## TiMo<sub>6</sub> [Fmmm]
DFT-PBEsol results
density of electronic states g(E) within roughly 0.2 eV on either side of the Fermi level: 0.724 states/eV per atom

## Si3C [R3m], -4.5% uniaxial strain along [1-100]
GFN1-xTB (tight binding) results
density of electronic states g(E) within roughly 0.2 eV on either side of the Fermi level: 0.152 states/eV per atom
average Fermi velocity: 4.083 10⁵ m/s
energy difference ΔE with respect to the unstrained lattice: 17.08 meV atom⁻¹
stress along the uniaxial loading direction (positive for tension): -7.307 GPa

## CdPbSbCl [P3m1]
r²SCAN+rVV10 results
density of electronic states g(E) within roughly 0.2 eV on either side of the Fermi level: 0.314 states/eV per atom

## Mn<sub>3</sub>Co<sub>3</sub>Pt<sub>2</sub> [P-4m2]
DFT-PBEsol results
density of electronic states g(E) within roughly 0.2 eV on either side of the Fermi level: 1.537 states/eV per atom
spin polarization near E<sub>F</sub>: -1.45 %
largest local magnetic moment (spin contribution): 3.195 μB

## VSSe [P-6m2]
rev-vdW-DF2 results
density of electronic states g(E) within roughly 0.2 eV on either side of the Fermi level: 0.583 states/eV per atom
spin polarization near E<sub>F</sub>: -23.84 %
largest local magnetic moment (spin contribution): 0.729 μB

## antiperovskite Sc<sub>3</sub>InN
PW91 results
density of electronic states g(E) within roughly 0.2 eV on either side of the Fermi level: 0.467 states/eV per atom

## TiVO<sub>4</sub> [Imm2]
WC results
density of electronic states g(E) within roughly 0.2 eV on either side of the Fermi level: 0.455 states/eV per atom
spin polarization near E<sub>F</sub>: 95.24 %
largest local magnetic moment (spin contribution): 0.949 μB

## Li2AuGe [F-43m], +0.8% uniaxial strain along [001]
DFT-PBE results
density of electronic states g(E) within roughly 0.2 eV on either side of the Fermi level: 0.265 states/eV per atom
average Fermi velocity: 9.547 10⁵ m/s
energy difference ΔE with respect to the unstrained lattice: 0.071 meV atom⁻¹
stress along the uniaxial loading direction (positive for tension): 0.165 GPa

## CrTi<sub>2</sub>HfN<sub>4</sub> [Pmmm]
rVV10 results
density of electronic states g(E) within roughly 0.2 eV on either side of the Fermi level: 0.399 states/eV per atom
spin polarization near E<sub>F</sub>: -7.50 %
largest local magnetic moment (spin contribution): 1.972 μB

## delta-WN [P-6m2], +1.5% uniaxial deformation along [11-20], cell otherwise fixed
DFT-PBEsol results
density of electronic states g(E) within roughly 0.2 eV on either side of the Fermi level: 0.497 states/eV per atom
average Fermi velocity: 7.178 10⁵ m/s
energy difference ΔE with respect to the unstrained lattice: 4.549 meV atom⁻¹
stress along the uniaxial loading direction (positive for tension): 9.959 GPa

## Ba<sub>2</sub>TaIrO<sub>6</sub> [P4/mmm]
DFT (LDA) results
density of electronic states g(E) within roughly 0.2 eV on either side of the Fermi level: 0.286 states/eV per atom

## BiTiO<sub>3</sub> [R-3c]
DFT-PBEsol results
density of electronic states g(E) within roughly 0.2 eV on either side of the Fermi level: 0.428 states/eV per atom

## Ag<sub>5</sub>AuIn<sub>2</sub> [C222], +1.6% [010] uniaxial strain
LAK results
remark: doubtful: the k-mesh, or the interpolation on it, may be too coarse
density of electronic states g(E) within roughly 0.2 eV on either side of the Fermi level: 0.275 states/eV per atom

## BaMnSb<sub>2</sub> [I4/mmm]
DFT-PBEsol results
remark: not the ground state
density of electronic states g(E) within roughly 0.2 eV on either side of the Fermi level: 0.716 states/eV per atom
spin polarization near E<sub>F</sub>: -6.11 %
largest local magnetic moment (spin contribution): 3.401 μB
lab value: ordered moment = 3.95 μB (for Mn, at 4 K, by neutron diffraction, on a single crystal)

## VTaC2 [P4/mmm]
DFT-r2SCAN results
density of electronic states g(E) within roughly 0.2 eV on either side of the Fermi level: 0.489 states/eV per atom
average Fermi velocity: 5.342 10⁵ m/s

## WReS<sub>2</sub>Se<sub>2</sub> [P-6m2], +2.25% biaxial strain parallel to (0001)
rev-vdW-DF2 results
density of electronic states g(E) within roughly 0.2 eV on either side of the Fermi level: 0.542 states/eV per atom
energy difference ΔE with respect to the unstrained lattice: 10.06 meV atom⁻¹
mean in-plane stress (negative in compression): 3.482 GPa

## HfNb<sub>2</sub>WN<sub>4</sub> [Pmm2], +1% biaxial strain parallel to (001)
DFT-PBE results
density of electronic states g(E) within roughly 0.2 eV on either side of the Fermi level: 0.195 states/eV per atom

## Cu4PdNiSn2 [Pmm2], -3% biaxial strain in the (001) plane, other dimensions held
DFT (LDA) results
density of electronic states g(E) within roughly 0.2 eV on either side of the Fermi level: 0.360 states/eV per atom

## WC-type MoN
DFT-PBEsol results
density of electronic states g(E) within roughly 0.2 eV on either side of the Fermi level: 0.535 states/eV per atom
average Fermi velocity: 6.340 10⁵ m/s
E − E(NiAs-type): 91.41 meV atom⁻¹

## AgO [P42/mmc], -0.75% biaxial strain in the (001) plane
DFT (LDA) results
density of electronic states g(E) within roughly 0.2 eV on either side of the Fermi level: 0.455 states/eV per atom
average Fermi velocity: 3.533 10⁵ m/s
energy difference ΔE with respect to the unstrained lattice: 0.582 meV atom⁻¹
mean in-plane stress (negative in compression): -0.786 GPa

## ordered GaSb<sub>0.75</sub>P<sub>0.25</sub> [P-43m]
optB88-vdW results
density of electronic states g(E) within roughly 0.2 eV on either side of the Fermi level: 0.020 states/eV per atom

## MoSeTe, 2D sheet, in-plane ε<sub>xx</sub> = ε<sub>yy</sub> = +1.5%
r²SCAN+rVV10 results
remark: doubtful
density of electronic states g(E) within roughly 0.2 eV on either side of the Fermi level: 0.150 states/eV per atom

## Ru<sub>2</sub>AlNi [P2/m], P = 5 GPa
DFT-PBEsol results
density of electronic states g(E) within roughly 0.2 eV on either side of the Fermi level: 1.103 states/eV per atom
average Fermi velocity: 2.816 10⁵ m/s

## Ag<sub>2</sub>CuAl<sub>2</sub> [I4/mmm]
DFT-r2SCAN results
density of electronic states g(E) within roughly 0.2 eV on either side of the Fermi level: 0.182 states/eV per atom

## NbWS3Se [P3m1], -1.6% biaxial strain in the (0001) plane
GFN1-xTB (tight binding) results
density of electronic states g(E) within roughly 0.2 eV on either side of the Fermi level: 0.749 states/eV per atom
energy difference ΔE with respect to the unstrained lattice: 4.846 meV atom⁻¹
mean in-plane stress (negative in compression): -3.087 GPa

## Mg2YCAs [P4mm], on the lattice of Mg2YCP
DFT-PBEsol results
density of electronic states g(E) within roughly 0.2 eV on either side of the Fermi level: 0.096 states/eV per atom

## epsilon-Ti<sub>2</sub>N [P4<sub>2</sub>/mnm]
DFT-PBEsol results
density of electronic states g(E) within roughly 0.2 eV on either side of the Fermi level: 0.484 states/eV per atom

## Zn2PH [P-6m2]
DFT-PBEsol results
density of electronic states g(E) within roughly 0.2 eV on either side of the Fermi level: 0.077 states/eV per atom

## Li<sub>2</sub>F [P-3m1], cell parameters taken from Ag<sub>2</sub>F
DFT (LDA) results
density of electronic states g(E) within roughly 0.2 eV on either side of the Fermi level: 0.153 states/eV per atom
average Fermi velocity: 7.654 10⁵ m/s

## CoPdNi2Ge4 [Pm], -1.2% biaxial strain in the (001) plane
DFT-PBEsol results
density of electronic states g(E) within roughly 0.2 eV on either side of the Fermi level: 0.331 states/eV per atom
energy difference ΔE with respect to the unstrained lattice: 2.953 meV atom⁻¹
mean in-plane stress (negative in compression): -2.853 GPa

## Mo2TaN3 [P-3m1], at 1.5 GPa
rSCAN results
density of electronic states g(E) within roughly 0.2 eV on either side of the Fermi level: 0.540 states/eV per atom

## ZnCdO2 [P4/mmm], +1.2% biaxial strain in the (100) plane
DFT-PBEsol results
density of electronic states g(E) within roughly 0.2 eV on either side of the Fermi level: 0.120 states/eV per atom
energy difference ΔE with respect to the unstrained lattice: 2.357 meV atom⁻¹
mean in-plane stress (negative in compression): 2.710 GPa